Computed values

- Na$_{2}$PS$_{3}$ (C2/m), (110)-oriented surface, t$_{film}$ = 11.1 Å: HSE06@PBE calculated bandgap 3.98 eV
- AlGaN$_{2}$ (Pmn2$_{1}$), (100)-oriented surface, t$_{film}$ = 9.4 Å: PBE+D3 calculated bandgap 2.53 eV
- rucklidgeite (PbBi2Te4) (R-3m), sheet, 1 layer: HSE06 hybrid DFT calculated bandgap 1.44 eV [measured: PbBi2Te4 (R-3m): band gap 0.23 eV (an indirect gap, at 17 K, by angle-resolved photoemission, on a single crystal)]
- PbSi$_{4}$C$_{4}$Sn (R3m): rev-vdW-DF2 calculated bandgap 0.00 eV
- NbAlBa$_{2}$O$_{6}$ (P4/mmm): rSCAN calculated bandgap 0.67 eV
- PdRh (P$\bar{6}$m2): revPBE calculated bandgap 0.00 eV
- ZnMgSSe (R3m), (11$\bar{2}$0)-oriented surface, t$_{film}$ = 4.0 Å: DFT (PBEsol) calculated bandgap 2.72 eV
- Zr$_{2}$Y$_{2}$O$_{7}$ pyrochlore: DFT (PBE) calculated bandgap 2.91 eV
- NaCl-type MgTe, (110)-oriented surface, t$_{film}$ = 4.2 Å: PBEsol+D3(BJ) calculated bandgap 1.54 eV [measured: bulk MgTe (phase not stated): band gap 3.49 eV]
- Sn$_{2}$ZrS$_{4}$Se$_{2}$ (Cm): HSE06 hybrid DFT calculated bandgap 1.28 eV
- ZnPdSrSi$_{2}$ (I$\bar{4}$m2), (100)-oriented surface, t$_{film}$ = 4.3 Å: DFT (PBE) calculated bandgap 0.00 eV
- GaAl$_{2}$BAs$_{4}$ (P$\bar{4}$2m): GW (G₀W₀@PBE) calculated bandgap 1.03 eV